First-principles data

According to Boltzmann equation in r2SCAN+rVV10, AgCuZnSiTe$_{4}$ (space group I$\bar{4}$, No. 82) (temperature: 300) has a BTE-calculated mean phonon thermal conductivity κ$_{ph}$ at 300 K using the r²SCAN functional of 3.33 W m⁻¹ K⁻¹, a lattice thermal conductivity along the least conductive direction at 300 K (BTE, r2SCAN) of 3.18 W m⁻¹ K⁻¹, a highest-to-lowest directional ratio of lattice thermal conductivity κ$_{l}$ at 300 K obtained by solving the BTE with r2SCAN force constants of 1.07, an average relative linewidth ⟨Γ/ω⟩ at 300 K from the r2SCAN phonon Boltzmann equation of 1.85 % and a r2SCAN BTE coherent share of κ$_{lat}$ at 300 K of 2.71 %.
According to Boltzmann equation in r2SCAN+rVV10, LaNiCl (space group P$\bar{3}$m1, No. 164) (temperature: 300) has a BTE-calculated mean phonon thermal conductivity κ$_{ph}$ at 300 K using the r²SCAN functional of 3.04 W m⁻¹ K⁻¹, a r2SCAN+vdW average phonon linewidth-to-frequency ratio at 300 K of 2.3 % and a r2SCAN BTE coherent share of κ$_{lat}$ at 300 K of 3.00 %.
According to Boltzmann equation in r2SCAN+rVV10, HgGaSbTe (space group R3m, No. 160) (temperature: 300, grain: 1) (remark: without scattering by electrons) has a BTE-calculated mean phonon thermal conductivity κ$_{ph}$ at 300 K using the r²SCAN functional of 1.82 W m⁻¹ K⁻¹, a lattice thermal conductivity along the least conductive direction at 300 K (BTE, r2SCAN) of 1.20 W m⁻¹ K⁻¹, a highest-to-lowest directional ratio of lattice thermal conductivity κ$_{l}$ at 300 K obtained by solving the BTE with r2SCAN force constants of 1.78 and a direction-averaged κ$_{L}$ (r2SCAN, phonon BTE, 300 K, grain size 1 nm) of 0.271 W m⁻¹ K⁻¹.
At the Boltzmann equation in r2SCAN level, ordered Mg$_{0.25}$Zn$_{0.75}$O (space group Pmn2$_{1}$, No. 31) (temperature: 300) shows a BTE-calculated mean phonon thermal conductivity κ$_{ph}$ at 300 K using the r²SCAN functional of 27.96 W m⁻¹ K⁻¹, a lowest directional κ$_{L}$ at 300 K (r2SCAN) of 26.5 W m⁻¹ K⁻¹, a highest-to-lowest directional ratio of lattice thermal conductivity κ$_{l}$ at 300 K obtained by solving the BTE with r2SCAN force constants of 1.15, an average relative linewidth ⟨Γ/ω⟩ at 300 K from the r2SCAN phonon Boltzmann equation of 1.02 % and a r2SCAN BTE coherent share of κ$_{lat}$ at 300 K of 0.95 %.
At the Boltzmann equation in r2SCAN level, Y$_{2}$CSe (space group P6$_{3}$/mmc, No. 194) (temperature: 300) shows a BTE-calculated mean phonon thermal conductivity κ$_{ph}$ at 300 K using the r²SCAN functional of 8.42 W m⁻¹ K⁻¹, a lattice thermal conductivity along the least conductive direction at 300 K (BTE, r2SCAN) of 7.99 W m⁻¹ K⁻¹, a highest-to-lowest directional ratio of lattice thermal conductivity κ$_{l}$ at 300 K obtained by solving the BTE with r2SCAN force constants of 1.08, an average relative linewidth ⟨Γ/ω⟩ at 300 K from the r2SCAN phonon Boltzmann equation of 1.76 % and a r2SCAN BTE coherent share of κ$_{lat}$ at 300 K of 2.04 %.
According to Boltzmann equation in r2SCAN, ZnAl$_{2}$GeN$_{4}$ (space group Pmn2$_{1}$, No. 31) (temperature: 300) has a BTE-calculated mean phonon thermal conductivity κ$_{ph}$ at 300 K using the r²SCAN functional of 73.47 W m⁻¹ K⁻¹, a lowest directional κ$_{L}$ at 300 K (r2SCAN) of 65.55 W m⁻¹ K⁻¹, a κ$_{L}$,max/κ$_{L}$,min (r2SCAN, 300 K) of 1.19, a mean relative phonon linewidth at 300 K (r2SCAN) of 0.4 % and a r2SCAN BTE coherent share of κ$_{lat}$ at 300 K of 0.21 %.
At the Boltzmann equation in r2SCAN level, Ca$_{5}$MnO$_{6}$ (space group C2/m, No. 12) (temperature: 300) (remark: without scattering by spins) shows a BTE-calculated mean phonon thermal conductivity κ$_{ph}$ at 300 K using the r²SCAN functional of 4.77 W m⁻¹ K⁻¹, a lowest directional κ$_{L}$ at 300 K (r2SCAN) of 4.68 W m⁻¹ K⁻¹ and a highest-to-lowest directional ratio of lattice thermal conductivity κ$_{l}$ at 300 K obtained by solving the BTE with r2SCAN force constants of 1.04.
According to Boltzmann equation in r2SCAN+rVV10, Hg$_{3}$BeTe$_{4}$ (space group I$\bar{4}$2m, No. 121) (temperature: 300) has a BTE-calculated mean phonon thermal conductivity κ$_{ph}$ at 300 K using the r²SCAN functional of 0.68 W m⁻¹ K⁻¹, a lattice thermal conductivity along the least conductive direction at 300 K (BTE, r2SCAN) of 0.57 W m⁻¹ K⁻¹, a highest-to-lowest directional ratio of lattice thermal conductivity κ$_{l}$ at 300 K obtained by solving the BTE with r2SCAN force constants of 1.28, an average relative linewidth ⟨Γ/ω⟩ at 300 K from the r2SCAN phonon Boltzmann equation of 6.43 % and a r2SCAN BTE coherent share of κ$_{lat}$ at 300 K of 14.63 %.
As measured, ZnSnSb2 (I-42d) has a thermal conductivity of 4.1 W/(m K) (polycrystal, 85% dense, 295 K, less the electrons' part, laser flash). According to Boltzmann equation in r2SCAN+rVV10, chalcopyrite zinc tin antimonide (temperature: 300) has a BTE-calculated mean phonon thermal conductivity κ$_{ph}$ at 300 K using the r²SCAN functional of 12.40 W m⁻¹ K⁻¹, a lattice thermal conductivity along the least conductive direction at 300 K (BTE, r2SCAN) of 11.95 W m⁻¹ K⁻¹, a highest-to-lowest directional ratio of lattice thermal conductivity κ$_{l}$ at 300 K obtained by solving the BTE with r2SCAN force constants of 1.06, an average relative linewidth ⟨Γ/ω⟩ at 300 K from the r2SCAN phonon Boltzmann equation of 0.82 % and a r2SCAN BTE coherent share of κ$_{lat}$ at 300 K of 1.29 %.
At the Boltzmann equation in r2SCAN+rVV10 level, inverse spinel zinc orthostannate (space group P4$_{1}$22, No. 91) (temperature: 300) shows a BTE-calculated mean phonon thermal conductivity κ$_{ph}$ at 300 K using the r²SCAN functional of 10.34 W m⁻¹ K⁻¹, a lattice thermal conductivity along the least conductive direction at 300 K (BTE, r2SCAN) of 10.29 W m⁻¹ K⁻¹, a highest-to-lowest directional ratio of lattice thermal conductivity κ$_{l}$ at 300 K obtained by solving the BTE with r2SCAN force constants of 1.01, an average relative linewidth ⟨Γ/ω⟩ at 300 K from the r2SCAN phonon Boltzmann equation of 2.07 % and a r2SCAN BTE coherent share of κ$_{lat}$ at 300 K of 4.79 %.
According to Boltzmann equation in r2SCAN+rVV10, 1T-VCl2 (space group P-3m1) (temperature: 300) (remark: without scattering by spins) has a BTE-calculated mean phonon thermal conductivity κ$_{ph}$ at 300 K using the r²SCAN functional of 11.75 W m⁻¹ K⁻¹, a lattice thermal conductivity along the least conductive direction at 300 K (BTE, r2SCAN) of 1.75 W m⁻¹ K⁻¹ and a r2SCAN+rVV10 anisotropy ratio (max/min) of the lattice thermal conductivity at 300 K of 9.6.
According to Boltzmann equation in r2SCAN+rVV10, ordered BeTe$_{0.75}$Se$_{0.25}$ (space group I$\bar{4}$2m, No. 121) (temperature: 300) has a BTE-calculated mean phonon thermal conductivity κ$_{ph}$ at 300 K using the r²SCAN functional of 41.50 W m⁻¹ K⁻¹, a lattice thermal conductivity along the least conductive direction at 300 K (BTE, r2SCAN) of 39.99 W m⁻¹ K⁻¹, a highest-to-lowest directional ratio of lattice thermal conductivity κ$_{l}$ at 300 K obtained by solving the BTE with r2SCAN force constants of 1.06, an average relative linewidth ⟨Γ/ω⟩ at 300 K from the r2SCAN phonon Boltzmann equation of 0.25 % and a r2SCAN BTE coherent share of κ$_{lat}$ at 300 K of 0.30 %.